{"formula": "GeSc2SeTe3", "sg": "Imm2", "case": "(010)-oriented surface, 8.8-Å-thick slab", "xc": "rev-vdW-DF2", "calculated band gap [eV]": 0.5}
{"formula": "HfSnO4", "sg": "P21/m", "xc": "revPBE", "calculated band gap [eV]": 2.8}
{"formula": "ordered In0.25Ga0.25Al0.5N", "sg": "P3m1", "xc": "HSE06@PBE", "calculated band gap [eV]": 2.3}
{"formula": "NiTeSe", "sg": "P3m1", "case": "(11-20)-oriented surface, 7.5-Å-thick slab", "xc": "GGA-PBEsol", "calculated band gap [eV]": 0.0}
{"formula": "ordered PbSe0.125S0.375Te0.5", "sg": "R-3m", "xc": "GGA-PBEsol", "calculated band gap [eV]": 0.4}
{"formula": "SnSi2", "sg": "Imm2", "case": "(010)-oriented surface, 6.1-Å-thick slab passivated with hydrogen", "xc": "r²SCAN", "calculated band gap [eV]": 1.3}
{"formula": "MgCdZnS2O", "sg": "Cmc21", "xc": "PBE+D3(BJ)", "calculated band gap [eV]": 1.3}
{"formula": "GaAl2P3", "sg": "Imm2", "xc": "GGA-PBEsol", "calculated band gap [eV]": 1.5}
{"formula": "ordered Hf0.75Zr0.25O2", "sg": "P-42m", "xc": "r²SCAN", "calculated band gap [eV]": 5.0}
{"formula": "Mg3SiGe2N3P3", "sg": "P31m", "xc": "optB88-vdW", "calculated band gap [eV]": 1.4}
{"formula": "RhCo", "sg": "R-3m", "case": "(10-10)-oriented surface, 5.3-Å-thick slab", "xc": "r²SCAN", "calculated band gap [eV]": 0.0}
{"formula": "CoCu3", "sg": "Pm-3m", "case": "(111)-oriented surface, 8.2-Å-thick slab", "xc": "GGA-PBE", "calculated band gap [eV]": 0.0}
{"formula": "ordered Cd0.75Hg0.25Te", "sg": "Cm", "case": "(010)-oriented surface, 4.6-Å-thick slab", "xc": "DFT-LDA", "calculated band gap [eV]": 2.3, "measured": "Cd0.75Hg0.25Te (alloy, F-43m): optical gap = 1.15 eV (film, electrodeposited as x = 0.72, annealed at 300 C with Hg loss, optical absorption)"}
{"formula": "CuPt-ordered GaP0.5As0.5", "sg": "R3m", "case": "(11-20)-oriented surface, 5.9-Å-thick slab", "xc": "HSE06@PBE", "calculated band gap [eV]": 0.9, "measured": "bulk GaP0.5As0.5 (alloy, F-43m): band gap = 2.0 eV (300 K)"}
{"formula": "rock-salt SnC", "case": "(001)-oriented surface, 11.9-Å-thick slab", "xc": "DFT-LDA", "calculated band gap [eV]": 0.0}
{"formula": "ordered In1.5Al0.5O3", "sg": "R3", "xc": "DFT-LDA", "calculated band gap [eV]": 1.7}
{"formula": "wurtzite InP", "sg": "P63mc", "xc": "HSE06@PBE", "calculated band gap [eV]": 1.3, "measured": "InP (P63mc): band gap = 1.42 eV (nanostructure, 300 K, photoluminescence)"}
{"formula": "GaInAsSb", "sg": "R3m", "case": "(11-20) surface, 4.4 Å film", "xc": "GGA-PBEsol", "calculated band gap [eV]": 1.4}
{"formula": "2H epsilon-GaSe", "case": "sheet, 2-layer", "xc": "r²SCAN", "calculated band gap [eV]": 1.9, "measured": "GaSe (trilayer, P-6m2): band gap = 2.3 eV (few layers, film, 3 layers, scanning tunnelling spectroscopy)"}
{"formula": "beta-LiAsSe2", "case": "(010)-oriented surface, 10.8-Å-thick slab", "xc": "HSE06+D3(BJ)", "calculated band gap [eV]": 1.4, "measured": "bulk LiAsSe2 (Cc): band gap = 1.11 eV (powder)"}
{"formula": "AuAlAsBr", "sg": "Cc", "case": "(010)-oriented surface, 9.1-Å-thick slab", "xc": "r2SCAN+D4", "calculated band gap [eV]": 2.1}
{"formula": "wurtzite InAs", "sg": "P63mc", "xc": "HSE", "calculated band gap [eV]": 0.5, "measured": "InAs (wurtzite, P63mc): band gap = 0.44 eV (nanostructure, 300 K, polarized photocurrent spectroscopy)"}
{"formula": "Li3In", "sg": "Fm-3m", "case": "(110) surface, 9.4 Å film", "xc": "GGA-PBEsol", "calculated band gap [eV]": 0.0}
{"formula": "antifluorite Na2Se", "sg": "Fm-3m", "case": "(110) surface, 19.3 Å film", "xc": "HSE06@PBE", "calculated band gap [eV]": 2.8}
{"formula": "Si2N2O", "sg": "Cmc21", "xc": "r²SCAN", "calculated band gap [eV]": 5.6}
{"formula": "SnPtS4", "sg": "C2/m", "case": "sheet, 1 layer", "xc": "PBE+D3(BJ)", "calculated band gap [eV]": 1.2}
{"formula": "ZnGeSb2", "sg": "P-4m2", "case": "sheet, 3 layers", "xc": "vdW-DF-cx", "calculated band gap [eV]": 0.0}
{"formula": "RbInS2", "sg": "I-42d", "xc": "HSE06@PBE", "calculated band gap [eV]": 2.8}
{"formula": "ordered Mg0.5Zn0.5O", "sg": "Pmc21", "case": "(010)-oriented surface, 22.4-Å-thick slab", "xc": "HSE06@PBE", "calculated band gap [eV]": 3.4, "measured": "Mg0.5Zn0.5O (alloy): band gap = 4.5 eV (film, metastable solid solution)"}
{"formula": "LiAlO2", "sg": "P41212", "case": "(001)-oriented surface, 9.4-Å-thick slab", "xc": "PW91", "calculated band gap [eV]": 3.9}
{"formula": "LiAlBr4", "sg": "Cmmm", "case": "(100) surface, 16.8 Å film", "xc": "GGA-PBEsol", "calculated band gap [eV]": 0.8}
{"formula": "anatase-type ZrO2", "case": "(110)-oriented surface, 7.1-Å-thick slab", "xc": "GGA-PBEsol", "calculated band gap [eV]": 3.3, "measured": "bulk ZrO2 (phase not stated): band gap = 5.6 eV (nominal reported gap)"}